Calculated properties

At the vdW-DF3-opt2 level, trigonal BiITe in P3m1, No. 156 shows an E_f of -0.35 eV atom⁻¹. As measured, BiITe (P3m1) has a formation enthalpy of -82.58 kJ/mol (298 K, EMF data of Aliev and Babanly 2008). At the optB88-vdW level, orthorhombic B3CsO5 in P2_12_12_1, No. 19 shows an E_f of -2.61 eV atom⁻¹. According to rev-vdW-DF2, orthorhombic CaZn2 in Imma, No. 74 has an E_f of -0.34 eV atom⁻¹. Experimentally, it has a formation enthalpy of -22.5 kcal/mol (298 K). According to r2SCAN+rVV10, corrected for spin-orbit coupling, Bi4GeTe7 in P-3m1 has an E_f of -0.16 eV atom⁻¹. Experimentally, it has a formation enthalpy of -231.7 kJ/mol (298 K, EMF). At the BEEF-vdW level, trigonal CaP2Zn2 in P-3m1, No. 164 shows an E_f of -0.73 eV atom⁻¹. According to BLYP, wurtz-stannite Cu2S4SiZn has an E_f of -0.58 eV atom⁻¹. At the revPBE+D3 level, A15 V3Sn in Pm-3n shows an E_f of -0.10 eV atom⁻¹. Experimentally, it has a formation enthalpy of -66.9 kJ/mol (cubic, 298 K). At the SCAN level, ZrIr in Pm-3m shows an E_f of -0.96 eV atom⁻¹. At the revTPSS level, spinel FeCr2S4 in Fd-3m shows an E_f of -0.61 eV atom⁻¹. When FeCr2S4 (Fd-3m) is measured, the formation enthalpy is -566.8 kJ/mol (daubreelite, 298.15 K). At the PBEsol level, orthorhombic Ba3P4S16Tb2 in Pbcn, No. 60 shows an E_f of -1.22 eV atom⁻¹. According to HSEsol, theta-CFe3 has an E_f of 0.20 eV atom⁻¹. In experiments on it, the formation enthalpy is 25.1 kJ/mol, or 0.065 eV/atom (298 K). At the PET-MAD (a learned potential that was trained on r2SCAN), at its own relaxed structure and not DFT's level, tetragonal PdSn2 in I4_1/acd, No. 142 shows an E_f of -0.33 eV atom⁻¹. Measurements on it find a formation enthalpy of -150 kJ/mol, or -0.518 eV per atom (at 300 K, by direct drop calorimetry). At the PBEsol level, Eu2ZnGe2OS6 in P-421m shows an E_f of -1.27 eV atom⁻¹. At the vdW-DF3-opt2 level, rocksalt LaSb in Fm-3m, No. 225 shows an E_f of -1.28 eV atom⁻¹. In experiments on it, the formation enthalpy is -261.1 kJ/mol (300 K, direct-reaction isoperibol calorimetry). According to PBE, Cu12S13Sb4 tetrahedrite has an E_f of -0.23 eV atom⁻¹. When it is measured, the formation enthalpy is -929.8 kJ/mol (powder, 298 K, EMF with a Cu+ solid electrolyte). At the r2SCAN+D3 level, HoRh2 in Fd-3m shows an E_f of -0.82 eV atom⁻¹. According to rVV10, clathrate-I Au3Ba4Ge20 has an E_f of -0.33 eV atom⁻¹. According to vdW-DF3-opt2, trigonal BaCu2GeS4 in P3_121, No. 152 has an E_f of -0.89 eV atom⁻¹. At the HSEsol level, covellite CuS in P6_3/mmc, No. 194 shows an E_f of -0.28 eV atom⁻¹. Experimentally, CuS (P63/mmc) has a formation enthalpy of -53.1 kJ/mol (298 K). According to LAK, bixbyite In2O3 in Ia-3 has an E_f of -1.97 eV atom⁻¹. In experiments on In2O3 (Ia-3), the formation enthalpy is -222.47 kcal/mol (298 K). According to HSE06+D3, CdIn2S4 in Fd-3m has an E_f of -0.78 eV atom⁻¹. According to PBE, cubic Br6Rb2Te has an E_f of -1.06 eV atom⁻¹. According to SCAN, tetragonal SeTl in I4/mcm, No. 140 has an E_f of -0.29 eV atom⁻¹. As measured, SeTl (I4/mcm) has a formation enthalpy of -61.3 kJ/mol (298 K). At the r²SCAN level, orthorhombic BrCdHgS in Cmmm, No. 65 shows an E_f of -0.36 eV atom⁻¹. At the PBEsol level, eta-AuSn4 in Ccce, No. 68 shows an E_f of -0.10 eV atom⁻¹. When AuSn4 (η, PtSn4 type, Aea2) is measured, the formation enthalpy is -39.5 kJ/mol. According to r2SCANh, monoclinic O3W in P2_1/c, No. 14 has an E_f of -2.27 eV atom⁻¹. Experiment gives O3W (P21/c) a formation enthalpy of -200 kcal/mol. At the PET-OMat (a learned potential that was trained on PBE), at its own relaxed structure and not DFT's level, dolerophanite (Cu2O5S) shows an E_f of -0.92 eV atom⁻¹. Experimentally, it has a formation enthalpy of -223.8 kcal/mol, or -1.213 eV/atom (single crystal, 298 K). According to vdW-DF2, titanite-type CaSi2O5 in C2/c has an E_f of -3.01 eV atom⁻¹. In experiments on CaSi2O5 (P-1), the formation enthalpy is -2483 kJ/mol (by high-temperature oxide melt calorimetry). At the r2SCAN+rVV10 level, monoclinic AlF6Na3 in P2_1/c, No. 14 shows an E_f of -3.44 eV atom⁻¹. When it is measured, the formation enthalpy is -3297 kJ/mol (cryolite, monoclinic, 298 K). According to revTPSS, antifluorite K2Te has an E_f of -1.08 eV atom⁻¹. At the r2SCAN+rVV10, corrected for spin-orbit coupling level, hexagonal B2Re shows an E_f of -0.43 eV atom⁻¹. At the HSE06 level, orthorhombic Hg3K2S8Sn2 in Aea2, No. 41 shows an E_f of -0.62 eV atom⁻¹.